Simulation summary

## VSn2S6 (space group P-3m1), at 3 GPa
rev-vdW-DF2 results
relative volume variation: -6.995 %

## cadmium monosulfide (space group Cmc21)
GGA-PBEsol results
remark: doubtful
formation energy per atom: -0.62 eV atom⁻¹
experiment: CdS (α (hexagonal), P63mc): formation enthalpy = -162 kJ/mol, or -0.84 eV/atom (298 K)

## LiZnAuSn (space group F-43m), at 4.5 GPa
r²SCAN+SOC results
volume: 16.5 Å³ per atom

## Hg2STe (space group P3m1), -2% strain applied along the [0001] axis
PW91 results
total energy per atom referenced to zero strain: 2.262 meV atom⁻¹
longitudinal stress in uniaxial tension (+) or compression (−): -1.089 GPa

## gamma′-Fe4C, +3% strain applied along the [111] axis
GGA-PBE results
D(E) averaged from about 0.2 eV below to about 0.2 eV above EF: 1.039 states/eV per atom
spin polarization near EF: -65.36 %
largest local magnetic moment (spin contribution): 3.026 μ_B
total energy per atom referenced to zero strain: 2.496 meV atom⁻¹
longitudinal stress in uniaxial tension (+) or compression (−): 3.109 GPa

## PtLa2SiO6 (space group P4/mmm)
GGA-PBE results
volume: 12.6 Å³ per atom

## Ga4ZnCdO8 (space group F-43m), -2.4% isotropic strain within the (110) plane
SevenNet-l3i5 (machine-learned potential) results
total energy per atom referenced to zero strain: 11.04 meV atom⁻¹
mean in-plane stress σ∥ (positive = tensile): -6.480 GPa

## cubic perovskite lanthanum aluminium oxide, +2% isotropic strain within the (001) plane
PET-OMat-S (machine-learned potential) results
volume: 11.3 Å³ per atom
experiment: unstrained LaAlO3 (Pm-3m): volume = 11.11 Å³/atom (diffraction)

## AlFeLa2O6 (space group P4/mmm), under 5 GPa
GGA-PBE results
remark: doubtful
largest local magnetic moment (spin contribution): 2.092 μ_B

## VSn2PtS8, sheet, -1.6% biaxial strain in its plane
GGA-PBEsol results
D(E) averaged from about 0.2 eV below to about 0.2 eV above EF: 0.256 states/eV per atom
spin polarization near EF: 99.73 %
largest local magnetic moment (spin contribution): 1.179 μ_B
total energy per atom referenced to zero strain: 5.464 meV atom⁻¹
mean in-plane 2D stress (positive = tensile): -1.523 N/m

## GaInS2 (space group P-6m2)
r2SCAN meta-GGA results
electron band mass: 0.19 m_0

## CdHgSeTe (space group P3m1)
r2SCAN meta-GGA results
minimum optical phonon frequency ω_min at the Γ point (imaginary modes negative): 24.83 1/cm

## GaScMgO4 (space group R3m), -0.5% strain applied along the [0001] axis
mBJ results
calculated direct band gap: 5.448 eV

## lead zirconate titanate 50/50 (space group P4mm)
rSCAN results
remark: doubtful: it includes the strain energy of another functional's geometry
formation energy per atom: -2.70 eV atom⁻¹

## zinc monoselenide (space group R3m), +1.5% isotropic strain within the (0001) plane
GGA-PBE results
calculated E_gap: 1.22 eV
experiment: unstrained ZnSe (F-43m): band gap = 2.58 eV (298 K, direct)

## AlSc3N4 (space group I4/mmm), +0.5% isotropic strain within the (001) plane
PET-MAD-S 1.6 (machine-learned potential) results
remark: without LO-TO splitting
highest phonon wavenumber at q = 0 (without LO–TO splitting): 618 1/cm

## Ti4CaSrPb2O12 (space group I4/mmm)
DFT-LDA results
remark: doubtful
directionally averaged hole effective mass (harmonic mean): 1.269 m_0

## niobium(IV) telluride, 2D sheet
revPBE results
WF: 4.55 eV

## Ga4FeMnO8 (space group F-43m), under 9 GPa
GGA-PBEsol results
remark: doubtful
unit-cell parameter a: 8.192 Å
theoretical density: 6.254 g/cm³
average nearest-neighbor distance: 1.920 Å

## MgSiAs2O8 (space group Amm2), on the lattice of MgSiP2O8
r2SCAN meta-GGA results
calculated E_gap: 3.28 eV

## 4H-GeC (space group P63mc), started as P63mc
r²SCAN+rVV10 results
formation energy per atom: 0.32 eV atom⁻¹

## CuAl2-type In2Ag, +3.6% isotropic strain within the (100) plane
GGA-PBE results
D(E) averaged from about 0.2 eV below to about 0.2 eV above EF: 0.399 states/eV per atom
mean in-plane stress σ∥ (positive = tensile): 1.783 GPa

## GaBSb2 (space group C2/m)
DFT-LDA results
calculated E_gap: 0.00 eV

## Ag3PbP7 (space group P21/m)
GGA-PBEsol results
remark: doubtful: the gap is so narrow that the bands may be inverted
electron band mass: 0.35 m_0